{"formula": "Ca1 Mn1 Si1(100) surface", "sg": "P4/nmm", "case": "7.8 Å film", "xc": "GGA-PBEsol", "workfunction [eV]": 3.28}
{"formula": "Fe3 Ge1", "sg": "P6₃/mmc", "xc": "DFT-LDA", "volume per atom [Å^3/atom]": 10.7, "experiment": "volume 12.21 Å³/atom (diffraction)"}
{"formula": "CoCu", "sg": "R-3m", "case": "(11-20) surface, 3.7 Å film", "xc": "GGA-PBE", "magnetization M [μ_B/atom]": 0.90}
{"formula": "Ge3 Si5 Sn2", "sg": "R3m", "xc": "r2SCAN meta-GGA", "near-Fermi-level density of states (DOS, window half-width ≈ 0.4 eV) [states/eV per atom]": 0.041}
{"formula": "Al2 Ga2 Ge1 O8(001) surface", "sg": "C2/m", "case": "22.9 Å film", "xc": "HSE06@PBE", "VBM depth below vacuum [eV]": 8.03}
{"formula": "Co1 Ge1 Pt1 Si1(100) surface", "sg": "P2₁", "case": "9.5 Å film", "xc": "GGA-PBEsol", "surface energy σ [J/m^2]": 0.92}
{"formula": "Al4 Os1 Ru1(100) surface", "sg": "C2/m", "case": "12.5 Å film", "xc": "HSE06 hybrid DFT", "calculated band-gap energy [eV]": 0.00}
{"formula": "B31 nickel monosilicide(100) surface", "case": "7.8 Å film", "xc": "DFT-LDA", "workfunction [eV]": 5.06, "experiment": "NiSi (Pnma): work function 4.84 eV (approximate value)"}
{"formula": "Br1 Cl2 Li3", "sg": "P3m1", "case": "Se_Br (site 1 of 2), 12.5% Se", "xc": "r2SCAN meta-GGA", "maximum local spin moment [Bohr magnetons]": 0.490}
{"formula": "rock-salt caesium chloride(001) surface", "sg": "Fm3̄m", "case": "6.9 Å film", "xc": "GGA-PBEsol", "surface energy σ [J/m^2]": 0.09}
{"formula": "Al1 In5 O12 W1", "sg": "P1", "xc": "MACE-MPA-0 (machine-learned potential)", "bulk modulus K [GPa]": 156}
{"formula": "Al3Ag", "sg": "Pm-3m", "case": "(111) surface, 9.4 Å film", "xc": "EAM (force field)", "surface energy σ [J/m^2]": 0.95}
{"formula": "manganese monoselenide", "case": "film with its surfaces parallel to the (001) planes, about 8 Å thick", "xc": "GGA-PBEsol", "remark": "not the ground state", "lattice parameter a [angstrom]": 3.703, "nearest-neighbor distance averaged over all atoms [angstrom]": 2.600, "out-of-plane distance between the outermost atoms [angstrom]": 5.607}
{"formula": "Mg8 N1 O7", "sg": "P4/mmm", "case": "far pair", "xc": "SCAN", "remark": "doubtful: it includes the strain energy of another functional's geometry", "pair association energy (negative favors association) [eV]": -0.406}
{"formula": "boron nitride", "sg": "P6̄m2", "case": "isolated sheet, 3 layers", "xc": "DFT-LDA", "calculated band-gap energy [eV]": 4.28, "experiment": "BN (P-6m2): optical gap 6.15 eV (nanostructure, 1 layer, 4 K, deep-UV reflectance contrast)"}
{"formula": "In2GaN2As", "sg": "P3m1", "case": "(11-20) surface, 3.6 Å film", "xc": "GGA-PBEsol", "electron affinity [eV]": 3.84}
{"formula": "fluorite SrF2", "sg": "Fm-3m", "case": "(110) surface, 12.0 Å film", "xc": "GGA-PBEsol", "VBM depth below vacuum [eV]": 6.48, "experiment": "SrF2 (Fm-3m): ionisation energy 10.96 eV (printed as work function, Fermi energy plus half the gap)"}
{"formula": "CuPt-ordered InAlP2", "sg": "R3m", "xc": "PBE+D3", "calculated largest gap near EF [eV]": 1.423, "calculated HOMO-LUMO gap [eV]": 1.423, "experiment": "In0.5Al0.5P (zincblende random alloy, F-43m): smallest direct gap 2.6 eV (film, low-temperature optical absorption)"}
{"formula": "Al2 In1 N5 Sc2(100) surface", "sg": "C2/m", "case": "17.6 Å film", "xc": "DFT-LDA", "electron affinity [eV]": 3.82}
{"formula": "Ge1 O4 Si1(100) surface", "sg": "P4̄2₁m", "case": "8.6 Å film", "xc": "GGA-PBEsol", "surface energy σ [J/m^2]": 1.16}
{"formula": "Mg7 S8 Zn1", "sg": "Cmmm", "case": "v_Mg⁰ (site 2 of 4), 32-atom cell", "xc": "RPBE", "remark": "doubtful: the moment doesn't fit the electron count, so bands are partly filled on this k-mesh", "total magnetic moment per cell [Bohr magnetons]": 1.344, "maximum local spin moment [Bohr magnetons]": 0.107}
{"formula": "Nb1 O8 Ta1 Y2", "sg": "C2", "case": "Nb_Y⁰ (site 1 of 2), 24-atom cell, from the pure elements", "xc": "r2SCAN meta-GGA", "formation energy E_f [eV]": 5.41}
{"formula": "C3 Nb1 Ta2(001) surface", "sg": "I4/mmm", "case": "13.3 Å film", "xc": "GGA-PBE", "workfunction [eV]": 3.68}
{"formula": "Al1 B1 P2", "sg": "P3m1", "case": "Si_B (site 3 of 3), 1 in 9", "xc": "PET-OMat-S+D3(BJ) (machine-learned potential)", "energy of substitution [eV]": -0.30}